[DFT-PBEsol] ordered CdSe0.8Te0.2 (I-4, No. 82): single-crystal elastic constant C13 = 43.76 GPa, single-crystal elastic constant C33 = 61.30 GPa, single-crystal elastic constant C44 = 21.81 GPa, νH = 0.362, speed of sound (longitudinal, polycrystalline) = 3.495 km/s, transverse acoustic velocity vT in polycrystalline form = 1.627 km/s
[r²SCAN+SOC] SrRh6As4 (P-6m2, No. 187), Ge incorporated on the As sublattice (9-fold site), 1 in 12: density of states N(E) averaged over approximately EF ± 0.4 eV = 0.456 states/eV per atom
[DFT (r2SCAN)] Rb2CaMgBi2 (P-4m2, No. 115), neutral Rb antisite on the Ca site, 24-atom cell, from the pure elements: E_f = 2.69 eV
[DD-r²SCANH] rutile GeO2 (P42/mnm, No. 136), vanadium incorporated on the Ge sublattice, 1 in 8: calculated largest gap near EF = 4.303 eV, calculated E_LUMO − E_HOMO = 4.303 eV, total magnetic moment per cell = 1 Bohr magnetons, maximum spin magnetic moment on a single atom = 1.005 Bohr magnetons [measured: undoped GeO2 (rutile, P42/mnm): band gap = 4.68 eV (10 K, optical absorption)]
[hybrid DFT (HSE06)] LaSc5Rh4 (P4/mmm, No. 123) (remark: doubtful): density of states N(E) averaged over approximately EF ± 0.2 eV = 0.437 states/eV per atom
[hybrid DFT (HSE06)] (101) Sc3Rh2Pt surface (P4/mmm, No. 123), 9.1 Å film: density of states N(E) averaged over approximately EF ± 0.2 eV = 0.292 states/eV per atom
[DFT-PBEsol] Hf3W3C4Si2 (P3m1, No. 156): bulk modulus B0 = 238 GPa
[DFT (r2SCAN)] CaPtAs (P-6m2, No. 187), neutral Pt antisite on the As site (site 2 of 2), 36-atom cell (remark: doubtful): density of states N(E) averaged over approximately EF ± 0.4 eV = 0.432 states/eV per atom